Computed values

[rev-vdW-DF2] Ni3GeO4 (Cm), -1% uniaxial strain along [001]: density of states within about 0.2 eV of the Fermi level = 0.448 states/eV per atom, spin polarisation near the Fermi level = -26.49 %, largest spin moment on one atom = 1.421 μB, energy relative to the unstrained cell = 0.473 meV/atom, uniaxial stress, positive in tension = -1.335 GPa
[SevenNet-l3i5 (machine-learned potential)] Au10CdSn (C2): bulk modulus = 112 GPa
[PET-OMAD-S+D3(BJ) (machine-learned potential)] BiSbSeTe₂ (#12): formation energy = -0.24 eV per atom
[MS2] B1 CNb: volume = 11.1 Å³ per atom [experimental value: volume 11.16 Å³/atom (diffraction)]
[revPBE+D3(BJ)] tetragonal BiClO (#129), under uniaxial strain of +4.5% in the [110] direction: calculated band gap = 2.31 eV [experimental value: unstrained BiClO (P4/nmm): band gap 3.3 eV]
[SCAN] HfO₈Ti₃ (#6), (001) biaxial strain, ε = +2%: hole mass (harmonic mean over directions) = 2.215 m_e
[PBE] cubic KO₃Ta: lowest optical phonon at the zone centre (negative if imaginary) = -84.53 cm⁻¹
[PBEsol] SeTeZn₂ (#156) (remark: without LO-TO splitting): highest zone-center phonon frequency = 214 cm⁻¹
[HSE06] HfO₈Si₂Sn (#10), Pm-type order, 67% pairs of dissimilar atoms (remark: doubtful: it includes the strain energy of another functional's geometry): energy relative to the Pm order with 22% unlike pairs = -2.532 meV/atom
[PBE] BInSi (#194): volume = 17.9 Å³ per atom
[PBE+D3] AsIn₂Sb (#156): formation energy = -0.16 eV per atom
[PBE] Cd₂Cl₇K₃ (#139), (100) biaxial strain, ε∥ = -2.25%, ε⊥ = 0 (remark: doubtful): hole mass (harmonic mean over directions) = 1.753 m_e